Simulation summary

With r2SCAN+D3, we obtain for AlB2-type NbB₂ an a of 3.091 Å and a unit cell dimension c of 3.305 Å. Experimentally, it has a = 3.1, c = 3.31 Å (C32).

With GGA-PBE, we obtain for orthoferrite FeTbO₃ (remark: in its own antiferromagnetic order; 4f moments left out) a net magnetization of 0.00 μB per atom.

Calculations on Ir2S3 in Pbcn with revTPSS yield an E_form of -0.28 eV/atom. In experiments on it, the formation enthalpy is -234 kJ/mol, or -0.485 eV/atom.

With MS2, we obtain for Th3P4-type La₃Se₄ an E_form of -2.13 eV/atom. In the lab, it shows a formation enthalpy of -1340 kJ/mol (298 K).

With PBEsol+U, we obtain for ZnCr2O4 in Fd-3m (remark: on the crystal relaxed again in that) an ion-clamped dielectric constant of 5.12.

With revPBE, we obtain for β-Pt₃Nb a volume per atom of 16.1 Å³/atom. When it is measured, the volume is 15.35 Å³/atom (diffraction).

With HSE, we obtain for IrGe in Pnma an a of 5.551 Å, a b of 3.599 Å and a unit cell dimension c of 6.184 Å. Experimentally, it has a = 5.6, b = 3.494, c = 6.287 Å (295 K, powder X-ray diffraction, on the paper's own axes).

Calculations on 2H-MoSe₂ with PBE+U yield an a of 3.322 Å and a unit cell dimension c of 15.052 Å. In the lab, it shows a = 3.29, c = 12.89 Å (2H).

With r²SCAN, we obtain for D022 Pt₃V in I4/mmm, tetragonal an energy required to separate the solid into free neutral atoms of 5.95 eV/atom.

Calculations on CoSc₂ in I4/mcm, tetragonal with GGA-PBEsol yield a volume per atom of 17.9 Å³/atom. Measurements on CoSc2 (I4/mcm) find a volume of 19.04 Å³/atom (diffraction).

With B3LYP, we obtain for zinc-blende CdTe in F-43m, cubic (on the r2SCAN+rVV10 structure) a theoretical E_g of 1.75 eV. In the lab, it shows a band gap of 1.56 eV (bulk).

Calculations on CdCl2-type NiCl₂ in R-3m, rhombohedral with LDA (remark: in its own antiferromagnetic order) yield a net magnetization of 0.00 μB per atom.

With optB86b-vdW, we obtain for AlZr₃ in Pm-3m, cubic a volume per atom of 20.6 Å³/atom. In experiments on it, the volume is 21.18 Å³/atom (diffraction).

Calculations on α-Al₂SrO₄ with GGA-PBEsol yield an E_form of -3.09 eV/atom. In experiments on Al2SrO4 (P21), the formation enthalpy is -554.98 kcal/mol (298 K).

With HSEsol, we obtain for α-Ta₂C an a of 3.089 Å and a unit cell dimension c of 4.906 Å. When it is measured, a = 3.103, c = 4.938 Å (β, hexagonal).

Calculations on half-Heusler BiPdGd with r²SCAN yield a rigidity modulus μ of the isotropic aggregate of 40.5 GPa, a polycrystalline elastic modulus E of 105 GPa, a polycrystalline Poisson's ratio ν of 0.293, an elastic tensor component C44 of 40.8 GPa and an elastic tensor component C66 of 40.8 GPa. Measurements on it find a Young's modulus of 102 GPa (half-Heusler, polycrystal, PEM).

Calculations on stannite Cu2CdSnSe4 in I-42m with GGA-PBE yield an E_form of -0.37 eV/atom.

With r2SCANh, we obtain for Sc₂Cu₂Sr₃O₅S₂ in I4/mmm, tetragonal an a of 4.063 Å and a unit cell dimension c of 25.924 Å. Measurements on Sc2Cu2Sr3O5S2 (I4/mmm) find a = 4.07, c = 26.02 Å (powder X-ray diffraction).

Calculations on tetragonal AuCsCl₃ perovskite (on the r2SCAN+rVV10 structure) with r2SCAN+rVV10 with independent particles and HSE06's gap, where absorption reaches 1 per μm yield a theoretical optical gap of 1.03 eV.

With RPA, we obtain for spherocobaltite (CoCO₃) (on the r2SCAN+U structure) an energy required to separate the solid into free neutral atoms of 5.14 eV/atom.

Calculations on cubic SnMg₂ with rev-vdW-DF2 yield a B_0 of 42 GPa. Experimentally, it has a bulk modulus of 41.3 GPa (Voigt average from measured stiffnesses).

With LDA, we obtain for β-PbF₂ an elastic tensor component C33 of 124 GPa, an elastic tensor component C44 of 24.4 GPa and an elastic tensor component C66 of 24.4 GPa. When it is measured, the C44 is 24.54 GPa (cubic, single crystal, 300 K).

With B3LYP, we obtain for tetragonal BiOCl (remark: it relaxed far from the starting structure) an E_form of -1.24 eV/atom. Experimentally, it has a formation enthalpy of -87.3 kcal/mol (298 K).

Calculations on NdB₄ in P4/mbm, tetragonal with PET-OMat (a learned potential that was trained on PBE), at its own relaxed structure and not DFT's yield a volume per atom of 10.8 Å³/atom. In experiments on NdB4 (P4/mbm), the volume is 10.56 Å³/atom (diffraction).

With RPBE, we obtain for orthorhombic PbCsBr₃ an E_form of -1.33 eV/atom.

With BEEF-vdW, we obtain for Heusler SnZrPd₂ a volume per atom of 18.5 Å³/atom.

Calculations on spinel Cr₂ZnSe₄ with revTPSS yield a spin magnetic moment μ_S on the chromium atom of 2.80 μB. In the lab, it shows an ordered moment of 3 μB (for Cr, 4.2 K).

With MACE-MPA-0 (a learned potential that was trained on PBE), at its own relaxed structure and not DFT's, we obtain for rock-salt YN in Fm-3m, cubic a volume per atom of 14.8 Å³/atom. Experimentally, YN (Fm-3m) has a volume of 14.65 Å³/atom (diffraction).

With PBE0, we obtain for orthorhombic LaGaO3 in Pnma an ion-clamped dielectric constant of 4.33.

With r2SCAN+D3, we obtain for C in Fd-3m, cubic an a of 3.553 Å. In the lab, it shows a = 3.56 Å (diamond).

With HSE06 with spin-orbit coupling, we obtain for Bi₃TeO₉B in P6₃, hexagonal (on the r2SCAN structure) a theoretical smallest direct gap of 3.65 eV.

Calculations on BeTe in F-43m, cubic with HSE yield an E_form of -0.50 eV/atom.